Simulation summary

Compound & Symmetry & System & expt. & Method & Result \\
\hline
α-quartz germanium oxide & - & - & band gap 6.6 eV (hexagonal, quartz type) & GW (G0W0 from PBE) & calculated E_g^dir 6.025 eV \\
AgCr2Ga3O8 & Pmna & - & - & PBE+U & largest atomic spin magnetic moment 3.040 μ_B \\
Co2Ni2SiGe & Pm & [001] axis strained uniaxially by -0.75% & - & DFT (PBEsol) & maximum first-shell bond length around cobalt 2.754 Å; average strain perpendicular to the loading direction 0.263 % \\
WSe2 & - & sheet & - & GFN1-xTB (tight binding) & lowest ω_opt(Γ) (< 0 if imaginary) 180.5 cm-1 \\
Rh3Co7 & P3m1 & -2% (0001) biaxial strain & - & DFT (PBEsol) & unit-cell parameter a 2.513 Å; unit-cell parameter c 20.49 Å; ρ 10.69 g/cm^3; average nearest-neighbor distance 2.457 Å; shortest bond length from Rh to its first coordination sphere 2.513 Å; maximum first-shell bond length around rhodium 2.715 Å \\
AgCu2Al & R3m & at p = 3 GPa & - & r2SCAN meta-GGA & electronic density of states near the Fermi level (within about 0.2 eV) 0.257 states/eV per atom \\
IrCoNiSi6 & I4mm & - & - & DFT (PBE) & atomic volume 14 Å3/atom \\
Ti2Pt2GeSi & Pmn21 & +1% uniaxial strain along [010] & - & rSCAN & calculated band gap 0.0 eV \\
Mo2SeS3 & P3m1 & - & - & DFT-LDA & atomic volume 17 Å3/atom \\
CuAu-ordered GaAlN2 & - & - & - & DFT (PBE) & shear modulus (VRH average) 110.8 GPa; Hill Young's modulus E_H 276.5 GPa; elastic stiffness coefficient c11 366.8 GPa; elastic stiffness coefficient c12 43.13 GPa; elastic stiffness coefficient c13 139.7 GPa \\
PbGeC2 & P-4m2 & - & - & DFT (PBEsol) & calculated E_g^dir 0.448 eV \\
L21 CrFe2Al & - & - & - & PET-OMat-S (machine-learned potential) & incompressibility 193 GPa \\
PtHg2 & P4/mmm & -3% uniaxial strain along [110] & unstrained PtHg2 (P4/mmm): a = 4.687, c = 2.913 Å (diffraction); unstrained PtHg2 (PtHg2 type, tetragonal, P4/mmm): density 15.6 g/cm³ (calculated from lattice parameters) & r2SCAN meta-GGA & unit-cell parameter a 4.768 Å; unit-cell parameter c 2.966 Å; ρ 14.70 g/cm^3; average nearest-neighbor distance 2.808 Å; shortest bond length from Pt to its first coordination sphere 2.808 Å; maximum first-shell bond length around platinum 2.966 Å \\
Ga2BAs3 & P3m1 & +1.2% (10-10) biaxial strain & - & PET-MAD-S 1.6 (machine-learned potential) & strain-induced change in total energy 3.375 meV/atom; average of the two in-plane principal stresses (tension taken as positive) 2.173 GPa \\
MoTaW2 & P4/mmm & - & - & DFT (PBEsol) & formation energy -0.1 eV atom⁻¹ \\
SiGe5N8 & Pm & - & - & DFT (PBEsol) & atomic volume 12 Å3/atom \\